Computed values

## HfZrVN2 in R3m
HSE results
formation enthalpy: -1.33 eV per atom

## La2Co8AlGa in Immm
optB88-vdW results
density of states within about 0.4 eV of the Fermi energy: 1.361 states/eV per atom
spin polarisation of the electronic states near the Fermi level: -56.25 %
highest spin moment of any atom: 1.195 Bohr magnetons

## CdRhF6 in R-3
GGA-PBEsol results
density of states within about 0.2 eV of the Fermi energy: 0.844 states/eV per atom
spin polarisation of the electronic states near the Fermi level: -97.01 %
highest spin moment of any atom: 0.580 Bohr magnetons

## trigonal selenium, [0001]–[1-100] shear strain: +1.12%
GW (G₀W₀@HSE06) results
computed electronic band gap: 1.87 eV
expt.: unstrained Se (P3121): band gap 1.74 eV

## L12 AuCu3 in Pm-3m
MACE-MPA-0 (machine-learned potential) results
remark: without LO-TO splitting
highest-frequency Γ mode without LO–TO splitting: 202 cm⁻¹

## K4H2ClBr in P2/m
PBEsol+D3 results
cell volume per atom: 27.3 Å^3/atom

## Hf5ZrO3 in P31m
LDA (VWN) results
density of states within about 0.2 eV of the Fermi energy: 0.258 states/eV per atom

## SbBN2 in P-4m2, fixed AlBN2 cell
GGA-PBEsol results
density of states within about 0.2 eV of the Fermi energy: 0.377 states/eV per atom
average band velocity magnitude at E_F: 4.010 10⁵ m/s

## Mg2Sb2O7 in C2/m
HSEsol results
computed electronic band gap: 4.25 eV

## AuZn5 in P-62m, at 7.5 GPa
GGA-PBEsol results
density of states within about 0.2 eV of the Fermi energy: 0.158 states/eV per atom

## PbSnSeTe in R-3m
GGA-PBEsol results
remark: doubtful: the gap is so narrow that the bands may be crossed or inverted
computed electronic band gap: 0.03 eV

## HfPt in P4/nmm
r2SCAN+rVV10 results
cell volume per atom: 18.6 Å^3/atom
expt.: HfPt (Pm-3m): volume 16.85 Å³/atom (diffraction)

## copper aluminum ditelluride in Pm, at 2 GPa
PET-OMAD-S+D3(BJ) (machine-learned potential) results
remark: without LO-TO splitting
highest-frequency Γ mode without LO–TO splitting: 368 cm⁻¹

## SiN2 in Pa-3, +1% uniaxial strain along [111]
r2SCAN+D3(BJ) results
remark: without LO-TO splitting
highest-frequency Γ mode without LO–TO splitting: 1024 cm⁻¹

## Sc3RhNi2 in P4/mmm
AM05 results
remark: doubtful: it includes the strain energy of another functional's geometry
formation enthalpy: -0.63 eV per atom

## AlBiSe in P21/m
DFT-LDA results
computed E_g (direct): 0.644 eV

## IrPt2Al2 in P-3m1, at 10 GPa
r²SCAN results
density of states within about 0.2 eV of the Fermi energy: 0.216 states/eV per atom

## RuCoAl in Cmcm, biaxially strained by -0.8% in the (001) plane
HSE12 results
density of states within about 0.2 eV of the Fermi energy: 0.253 states/eV per atom
spin polarisation of the electronic states near the Fermi level: -6.78 %
highest spin moment of any atom: 2.307 Bohr magnetons
energy difference ΔE with respect to the unstrained lattice: 2.096 meV per atom
mean in-plane stress σ_∥ (positive = tensile): -3.078 GPa

## V4C2AsP3 in Pm
BEEF-vdW results
remark: doubtful: the cell and its end members may not have kept one structure
ΔH_mix relative to V2CAs2 (R-3m) and V2CP2 (R-3m): 32.90 meV per atom

## CrW3Si8 in C222
HSE results
computed electronic band gap: 0.00 eV

## MgRh3In2 in P-3m1
DFT-LDA results
remark: doubtful: it includes the strain energy of another functional's geometry
formation enthalpy: -0.53 eV per atom

## Zr3Al3Si2C4 in P-3m1
HSE results
lowest optical phonon frequency at Γ (imaginary shown as negative): 10.17 cm⁻¹

## CaFe2O4-type strontium indate, biaxially strained by -3% in the (010) plane
PET-MAD-S 1.6+D3(BJ) (machine-learned potential) results
energy difference ΔE with respect to the unstrained lattice: 19.78 meV per atom
mean in-plane stress σ_∥ (positive = tensile): -8.065 GPa

## GaIn6P2As5 in R3m
r²SCAN results
cell volume per atom: 26.9 Å^3/atom